Simulation summary

Q: What does MACE-MPA-0 (machine-learned potential) give for GaBiO2S (P4mm) (remark: without LO-TO splitting)?
A: The highest-frequency Γ mode without LO–TO splitting is 489 cm-1.

Task: estimate the PET-MAD-S 1.6+D3(BJ) (machine-learned potential) result for Hg3Cd4MgS8 (P3m1).
Answer: ΔH_f -0.74 eV per atom

Q: What does HISS give for BiPtTe (Pmn21)?
A: The computed bandgap is 0.00 eV.
In experiments on BiPtTe (pyrite type), the band gap is 0 eV (a metal, no gap).

Task: estimate the r2SCAN result for SnAg5 (R32) (remark: without LO-TO splitting).
Answer: highest-frequency Γ mode without LO–TO splitting 156 cm-1

Q: What does r²SCAN+SOC give for PtV5 (C2/m)?
A: The electronic density of states near the Fermi level (within about 0.2 eV) is 0.696 states/eV per atom.

Q: What does HSE06 give for KRbS5 (Cm) (under 4.5 GPa pressure)?
A: The computed E_g^dir is 2.252 eV.

Q: What does WC give for Sc3Sb2Se (P-3m1)?
A: The ΔH_f is -1.25 eV per atom.

Task: estimate the HSE06 result for Zn2MgO3 (I-4m2) (ε_biax = +1% in the (001) plane).
Answer: computed bandgap 3.18 eV
In experiments on Zn2MgO3 (alloy, P63mc), the band gap is 3.99 eV (film, optical transmission).

Task: estimate the LDA result for CuTlTe (P4/nmm) (remark: doubtful: it relaxed to a cell whose proportions differ from the given one's by over 8%).
Answer: effective mass of electrons 0.20 mₑ

Task: estimate the HLE17 result for InAlO3 (R3m).
Answer: computed E_g^dir 3.216 eV

Task: estimate the r2SCAN result for ordered AlSb0.5As0.5 (P4/mmm) (uniaxial [110] strain of +2.4%).
Answer: lowest zone-centre optic mode frequency (negative when imaginary) -123.6 cm-1

Q: What does r²SCAN+rVV10 give for Cd3Hg3Se2Te4 (Cm)?
A: The average volume per atom is 32.5 Å³/atom.

Task: estimate the BEEF-vdW result for wurtzite CdSe (P63mc) (+1% biaxial strain in the (10-10) plane).
Answer: strain-induced change in total energy 0.874 meV per atom and mean in-plane stress (negative in compression) 0.595 GPa

Q: What does PBEsol give for Al2BP2As (I-4m2) (remark: doubtful)?
A: The average high-frequency dielectric constant is 10.38 and the n_∞ (orientational average) is 3.223.

Task: estimate the PET-MAD-S 1.6 (machine-learned potential) result for CsLiZrF6 (P312).
Answer: lowest zone-centre optic mode frequency (negative when imaginary) 51.71 cm-1

Task: estimate the TASK result for HgSnCs2Br6 (R-3).
Answer: computed bandgap 0.55 eV

Q: What does PBEsol give for ordered PbS0.25Se0.75 (R-3m)?
A: The a-axis length is 4.279 Å, the unit-cell edge length c is 41.92 Å, the ρ is 8.228 g/cm3 and the mean nearest-neighbor separation is 3.016 Å.

Task: estimate the r2SCAN result for Co3WMo2V3Ti3 (Imm2).
Answer: ρ 8.684 g/cm3, mean nearest-neighbor separation 2.593 Å, a-axis length 4.245 Å, unit cell dimension b 12.74 Å, unit-cell edge length c 6.005 Å and average distance from Mo to its 8 nearest neighbors 2.597 Å

Q: What does rVV10 give for In3ScO4Cl2Br2 (Fmm2)?
A: The bulk modulus B_0 is 38 GPa.

Task: estimate the PBEsol result for CdRb3H5 (I4/mcm) (ε_biax = +2.4% in the (001) plane).
Answer: computed E_g^dir 3.044 eV

Q: What does HSE06 give for ordered Ti0.5Hf0.5Cr2 (F-43m)?
A: The computed bandgap is 0.00 eV.

Q: What does r²SCAN+SOC give for LiSrRhF6 (P312) (remark: doubtful)?
A: The effective mass of electrons is 5.88 mₑ.

Task: estimate the MVS result for Al2Te5 (I4/m) (at the lattice parameters of In2Te5).
Answer: computed bandgap 1.95 eV

Q: What does PBEsol give for MgCa4Ba (P4/mmm)?
A: The electronic density of states near the Fermi level (within about 0.4 eV) is 1.244 states/eV per atom.

Q: What does LDA give for In3Y (I4/mmm)?
A: The average volume per atom is 23.3 Å³/atom.
As measured, In3Y (Pm-3m) has a volume of 24.33 Å³/atom (diffraction).

Task: estimate the MS2 result for hexagonal Al4SiC4 (uniaxial [1-100] strain of +2%).
Answer: average volume per atom 11.4 Å³/atom
Experimentally, unstrained Al4SiC4 (P63mc) has a volume of 11.20 Å³/atom (298 K, diffraction).

Task: estimate the HSE03 result for InMoTaC (P-6m2).
Answer: electronic density of states near the Fermi level (within about 0.2 eV) 0.401 states/eV per atom

Q: What does PBEsol give for Al4Cu3Ru (Cmmm)?
A: The Debye temperature from elastic constants is 461.6 K.

Task: estimate the HSE12s result for In3Ni3Rh3ScY2 (Imm2) (ε_biax = +0.5% in the (010) plane).
Answer: average volume per atom 17.0 Å³/atom

Q: What does rev-vdW-DF2 give for AsNbO4 (Cmc21)?
A: The computed E_g^dir is 2.341 eV.

Q: What does LDA give for Au2RbPSe4 (I222) (under 1.5 GPa pressure)?
A: The average volume per atom is 24.8 Å³/atom.

Task: estimate the PBEsol result for ordered CaS0.5Se0.5 (R-3m) (ε_biax = +1.5% in the (0001) plane).
Answer: static ε_r 12.3